DFT results

rev-vdW-DF2 predicts that CdSnGe$_{2}$O$_{4}$ (I4mm, No. 107) has a density ρ of 5.806 g cm⁻³, a mean nearest-neighbor separation of 2.095 Å, a cell parameter a of 3.716 Å, a c-axis length of 18.25 Å and a mean distance d$_{avg}$ of the 4 nearest atoms from the Cd site of 2.242 Å. DFT (r2SCAN) gives a freestanding sheet of PbO (ε$_{xx}$ = +2%, other strain components zero, x ∥ shortest lattice vector) a computed band-gap energy of 3.2 eV. DFT (PBE) gives AuGaBi2 (P4/mmm) a computed band-gap energy of 0.0 eV. PET-OMAD-S (machine-learned potential) gives tetragonal SiS$_{2}$ (I$\bar{4}$2d, No. 122) (-0.8% biaxial strain parallel to (001)) an E$_{strained}$ − E$_{unstrained}$ of 0.135 meV/atom and an average in-plane stress (tensile positive) of -0.128 GPa. PBE+D3 predicts that In$_{2}$PAs (P$\bar{4}$m2, No. 115) (+2.4% biaxial strain parallel to (001)) has a cell volume per atom of 28 Å3/atom. PBEsol0 predicts that ScGe$_{2}$SbTe$_{5}$ (P3m1, No. 156) (-0.5% biaxial strain parallel to (0001)) has a computed band-gap energy of 1.3 eV. DFT (PBEsol) predicts that AgAlTe$_{2}$ (P$\bar{3}$m1, No. 164) (-1.5% biaxial strain parallel to (0001)) has a computed band-gap energy of 0.0 eV. Measurements on unstrained AgAlTe2 (chalcopyrite, I-42d) find a band gap of 2.27 eV (300 K). MACE-MPA-0 (machine-learned potential) predicts that Cu$_{3}$Co (Imm2, No. 44) has an E$_{f}$ of 0.1 eV atom⁻¹. DFT (r2SCAN) gives ZnIn2GeO6 (P-6m2) a cell volume per atom of 12 Å3/atom. PW91 gives MoFeIr$_{2}$B$_{2}$ (Pmn2$_{1}$, No. 31) (+2% biaxial strain parallel to (010)) a DOS near E$_{F}$ (about ±0.4 eV) of 0.589 states/eV per atom, a spin polarisation in the vicinity of the Fermi level of -10.55 % and a maximum spin magnetic moment on a single atom of 2.516 μ_B. PBE+D3(BJ) gives SrAl$_{2}$Si$_{2}$ (P$\bar{3}$m1, No. 164) (+3% biaxial strain in (0001), no Poisson relaxation) a DOS near E$_{F}$ (about ±0.2 eV) of 0.128 states/eV per atom. DFT (PBEsol) gives Li2PtF6 (P42/mnm) (+3% biaxial strain in the (001) plane) an E$_{strained}$ − E$_{unstrained}$ of 4.414 meV/atom and an average in-plane stress (tensile positive) of 2.741 GPa. HSE03 gives Al$_{2}$PAs (P3m1, No. 156) a computed E$_{g}$ (direct) of 2.416 eV. DFT (PBE) gives AlB$_{4}$N$_{3}$Sb$_{2}$ (Cm, No. 8) a DOS near E$_{F}$ (about ±0.2 eV) of 0.228 states/eV per atom. DFT (PBE) gives a sheet of Mo2SSe3 (-0.75% biaxial strain in its plane) a hole effective mass (harmonic mean over directions) of 0.646 m_0. PET-OMAD-S (machine-learned potential) gives cuprite (Cu$_{2}$O) (+1.2% biaxial strain parallel to (111)) a cell volume per atom of 13 Å3/atom. Experiment gives unstrained Cu2O (Pn-3m) a volume of 12.97 Å³/atom (diffraction).